{"formula": "wurtzite GaAs", "sg": "P6_3mc", "xc": "DFT-PBEsol", "isotropic shear modulus μ (Hill approximation) [GPa]": 42.78, "isotropic Young's modulus in the Voigt–Reuss–Hill (VRH) scheme [GPa]": 106.6, "elastic stiffness constant C11 [GPa]": 132.9, "elastic stiffness constant C12 [GPa]": 45.25, "elastic stiffness constant C13 [GPa]": 29.14, "elastic stiffness constant C33 [GPa]": 155.1, "lab value": "GaAs (F-43m): Young's modulus = 117 GPa; GaAs (zincblende, F-43m): shear modulus = 48.8 GPa (isotropic polycrystal average)"}
{"formula": "B11 TiAu", "xc": "MACE-MPA-0 (machine-learned potential)", "formation enthalpy [eV per atom]": -0.43}
{"formula": "Zr2Co2Ni", "sg": "Immm", "xc": "DFT (LDA)", "density of electronic states g(E) within roughly 0.4 eV on either side of the Fermi level [states/eV per atom]": 1.171}
{"formula": "PtAuAg2", "sg": "P-3m1", "case": "superlattice with 3/3 periodicity", "xc": "EAM (force field)", "bulk elastic modulus [GPa]": 160}
{"formula": "ordered Cd0.75Mg0.25Se", "sg": "R3m", "xc": "evGW0@r²SCAN", "calculated energy band gap [eV]": 2.07}
{"formula": "marcasite-type RuN2", "xc": "DFT-HSE06", "density of electronic states g(E) within roughly 0.4 eV on either side of the Fermi level [states/eV per atom]": 0.247, "isotropic shear modulus μ (Hill approximation) [GPa]": 192.6, "isotropic Young's modulus in the Voigt–Reuss–Hill (VRH) scheme [GPa]": 481.1, "νH": 0.249, "longitudinal wave velocity of the polycrystalline aggregate [km s⁻¹]": 8.429, "polycrystalline shear wave velocity [km s⁻¹]": 4.872}
{"formula": "Ba2ZrTiO6", "sg": "P4mm", "case": "superlattice with 1/1 periodicity", "xc": "DFT-PBEsol", "volume [Å³ per atom]": 13.7}
{"formula": "TiSnS4", "sg": "I-4", "case": "1 + 1 superlattice", "xc": "PET-OMat-S (machine-learned potential)", "formation enthalpy [eV per atom]": -0.69}
{"formula": "InSb2Te4", "case": "sheet, two layers, parallel, Te over Te", "xc": "rev-vdW-DF2", "work function Φ [eV]": 4.84}
{"formula": "Cu2C2N2SeS", "sg": "Pm", "case": "superlattice with 1/1 periodicity", "xc": "DFT (LDA)", "harmonic average of the effective mass of holes over crystal directions [m_e]": 0.613}
{"formula": "Ta4MnP", "sg": "P4/mcc", "xc": "PBEsol+DMFT", "largest local d moment surviving at long times in the paramagnet [μ_B]": 0.519, "highest instantaneous on-site magnetic moment of the d electrons [μ_B]": 2.011, "QP mass enhancement": 1.152}
{"formula": "Cr2Rh", "sg": "Fd-3m", "xc": "DFT-HSE06", "calculated energy band gap [eV]": 0.00}
{"formula": "NaLiTi2S4", "sg": "P2_1/m", "case": "superlattice with 2/2 periodicity", "xc": "r²SCAN+rVV10", "volume [Å³ per atom]": 16.8}
{"formula": "PdPtSi", "sg": "P4/mmm", "case": "superlattice with 2/2 periodicity", "xc": "PBEsol+DMFT", "calculated energy band gap [eV]": 0.00}
{"formula": "TiTe", "sg": "P-6m2", "xc": "r²SCAN-L", "volume [Å³ per atom]": 21.4, "lab value": "TiTe (P63/mmc): volume = 20.34 Å³/atom (diffraction)"}
{"formula": "LaYIr2AlGa2", "sg": "Cm", "case": "superlattice with 1/1 periodicity", "xc": "DFT-r2SCAN", "volume [Å³ per atom]": 19.9}